First-principles data

GGA-PBEsol gives Cu4LiAl [C2/m] a volume of 12 Å³/atom.
r²SCAN gives Ba2MnZn2As2O2 [I4/mmm] (spins alternating (110) planes) a net moment of 0.0 μB/atom.
r²SCAN predicts that NiMo2Si2 [#12] (under uniaxial strain of +1% in the [001] direction) has a longest distance from Si to its first shell of neighbours of 2.772 Å and a mean transverse strain of -0.322 %.
SevenNet-l3i5 (machine-learned potential) gives Mg4SSe2Te [#21] (ordered C222 structure) an energy of formation of -1.2 eV/atom.
GGA-PBEsol predicts that manganese(II) hexafluorotitanate [#225] (-0.5% (111) biaxial strain) (remark: doubtful) has a mean electron mass of 2.51 m_e.
BEEF-vdW predicts that Cu5Zn4Ga [#123] (remark: doubtful: it includes the strain energy of another functional's geometry) has an energy of formation of 0.0 eV/atom.
r²SCAN predicts that LaY5Sc2O12 [P1] (at 6 GPa) has a volume of 14 Å³/atom.
PET-MAD-S 1.6 (machine-learned potential) predicts that LaGa2 [P6/mmm] (-2.4% biaxial strain in the (11-20) plane) has a volume of 23 Å³/atom. Experimentally, unstrained LaGa2 (P6/mmm) has a volume of 23.72 Å³/atom (293 K, diffraction).
EV93 gives Ti2Nb2MoNi [P4mm] (-1.5% biaxial strain in the (110) plane) a density of states within about 0.2 eV of the Fermi level of 1.065 states/eV per atom.
MACE-MPA-0 (machine-learned potential) predicts that tantala [#139] has an energy of formation of -2.9 eV/atom. In experiments on Ta2O5 (β, orthorhombic), the formation enthalpy is -2045.3 kJ/mol.
PBEsol+DMFT gives AuCuCl6 [#148] a largest lasting moment of a d shell in the paramagnet of 0.000 μB and a largest instantaneous moment of a d shell of 0.255 μB.
PBEsol+U predicts that cubic perovskite lanthanum orthoferrite has a volume of 12 Å³/atom. Experimentally, LaFeO3 (Pnma) has a volume of 12.14 Å³/atom (275 K, diffraction).
PBE0-1/3 gives Zr4Pt4SnGeSi2 [#6] (uniaxially strained by +2.4% along [001], zero transverse strain) a calculated band gap of 2.5 eV.
GGA-PBEsol predicts that nickel(III) sulfide [#148] has a volume of 14 Å³/atom.
r2SCAN+rVV10 gives TaZn2 [Fd-3m] a density of states within about 0.2 eV of the Fermi level of 0.371 states/eV per atom.
GGA-PBEsol gives Ce2Rh3Al [#166] a density of states within about 0.2 eV of the Fermi level of 1.431 states/eV per atom, a shear modulus (Hill average) of 43.17 GPa, a Young's modulus (Hill average) of 118.0 GPa, an elastic constant C11 of 243.7 GPa, an elastic constant C12 of 73.73 GPa and an elastic constant C13 of 107.5 GPa.
AM05 predicts that Li2AgF3 [#164] (at a pressure of 4.5 GPa) (remark: doubtful) has a hole mass (harmonic mean over directions) of 2.696 m_e.
GGA-PBEsol predicts that CoRuP2 [P21/m] has a volume of 12 Å³/atom.
PET-OMat-S (machine-learned potential) predicts that BaMoSe3 [#194] has a volume of 26 Å³/atom.
PET-OMat-S (machine-learned potential) predicts that Sc4Ir3 [#166] has an elastic constant C44 of 55.90 GPa, a Poisson's ratio (Hill average) of 0.341, a longitudinal speed of sound in a polycrystal of 4.446 km/s, a transverse speed of sound in a polycrystal of 2.182 km/s and an elastic Debye temperature of 273.9 K.
mBJ gives SrRuFeO6 [#163] (-4.5% (0001) biaxial strain) a net moment of 0.7 μB/atom.
GGA-PBEsol gives RbGaTe2 [#40] an energy of formation of -0.6 eV/atom.
r²SCAN predicts that Rb2LiNF6 [#225] has a mean electron mass of 1.86 m_e.
HSE gives Cu7Tl [#225] a volume of 14 Å³/atom.
PET-MAD-S 1.6 (machine-learned potential) predicts that ilmenite-type zinc metagermanate [#148] (-2.25% (11-20) biaxial strain) has a volume of 10 Å³/atom.
SevenNet-l3i5 (machine-learned potential) predicts that Zn2Zr3O8 [C2/m] (remark: without LO-TO splitting) has a top optical phonon of 635 cm-1.
SevenNet-0 (machine-learned potential) predicts that copper iron sulfide [#82] (under uniaxial strain of +1.5% in the [001] direction) has an energy relative to the unstrained cell of 0.368 meV/atom and a uniaxial stress, positive in tension of 0.439 GPa.
SevenNet-0 (machine-learned potential) predicts that RbZnInCl6 [#149] has a volume of 31 Å³/atom.
PET-OMat-S (machine-learned potential) gives Zr4RuAu [#123] a volume of 20 Å³/atom.
r2SCANh gives Mg4Se3S [#215] a calculated band gap of 4.0 eV.
MACE-MPA-0 (machine-learned potential) predicts that HfGeO4 [Cmmm] has a volume of 11 Å³/atom. Measurements on HfGeO4 (I41/a) find a volume of 10.34 Å³/atom (diffraction).
HSE12s gives Au2NiSn [#123] a calculated band gap of 0.0 eV.